Simulation summary

We ran DFT-r2SCAN on VMgLiO$_{4}$ [Cmcm] and found that its lattice parameter a is 5.621 Å, its b is 8.558 Å, its c lattice constant is 6.217 Å, its mass density is 3.247 g/cc and its nearest-neighbor distance averaged over all atoms is 1.792 Å. Experiment gives it a = 5.628, b = 8.612, c = 6.238 Å (293 K, diffraction, on the paper's own axes).

When zircon-type yttrium orthovanadate is calculated with DFT-r2SCAN, the Hill shear modulus is 53.35 GPa, the Young's modulus (Voigt–Reuss–Hill average) is 142.1 GPa, the C$_{11}$ is 254.5 GPa, the C$_{12}$ is 50.51 GPa, the C$_{13}$ is 88.70 GPa and the C$_{33}$ is 319.1 GPa. As measured, it has a Young's modulus of 133 GPa, a C11 of 244.5 GPa (zircon, 300 K, ultrasonic), a C12 of 48.9 GPa, a C13 of 81.2 GPa and a C33 of 313.7 GPa (zircon, 300 K, ultrasonic).

We ran rVV10 on C$_{2}$H$_{6}$Zn [P2$_{1}$/c] (under 2 GPa) and found that its lowest optical phonon frequency at Γ (imaginary shown as negative) is 66.98 cm-1.

We ran DFT (LDA) on titanium orthosilicate [I$\bar{4}$m2] and found that its mean atomic volume is 20 Å³ per atom.

We ran LDA+SOC on tetragonal YC2 [I4/mmm] (-1% uniaxial strain along [110]) and found that its density of states N(E) averaged over approximately E$_{F}$ ± 0.2 eV is 0.263 states/eV per atom and its ⟨v$_{F}$⟩ is 9.106 10⁵ m/s.

We ran DFT (LDA) on ordered PbZnS$_{1.5}$Se$_{0.5}$ [R$\bar{3}$m] and found that its formation energy per atom is -0.5 eV atom⁻¹.

We ran DFT-r2SCAN on chalcopyrite BeSiN2 [I-42d] (-1% biaxial strain in the (110) plane) (remark: without LO-TO splitting) and found that its maximum zone-center phonon frequency (no LO-TO splitting) is 918 cm-1.

We ran DFT-HSE06 on ordered Cd$_{0.75}$Zn$_{0.25}$Se [R3m] and found that its calculated band-gap energy is 1.6 eV.

When AgAlS2 [R-3m] (-1.2% uniaxial strain along [1-100]) is calculated with DFT-HSE06, the lattice parameter a is 3.510 Å, the c lattice constant is 21.85 Å, the mass density is 4.219 g/cc, the nearest-neighbor distance averaged over all atoms is 2.370 Å, the shortest S–neighbor distance in the first coordination shell is 2.364 Å and the maximum first-shell bond length around sulfur is 2.409 Å. In experiments on unstrained AgAlS2 (chalcopyrite, I-42d), the density is 3.94 g/cm³.

When ordered NiTe$_{0.25}$S$_{0.75}$ [Pm] (lattice parameters set to Be$_{4}$TeS$_{3}$ values) is calculated with r²SCAN+rVV10, the lowest optical phonon frequency at Γ (imaginary shown as negative) is 73.63 cm-1.

When BiLaO$_{4}$ [C2/c] is calculated with DFT (LDA) (remark: doubtful), the harmonic average of the effective mass of holes over crystal directions is 2.261 m_0.

When InNaSe$_{2}$ [I$\bar{4}$2d] is calculated with DFT-HSE06, the calculated band-gap energy is 2.4 eV.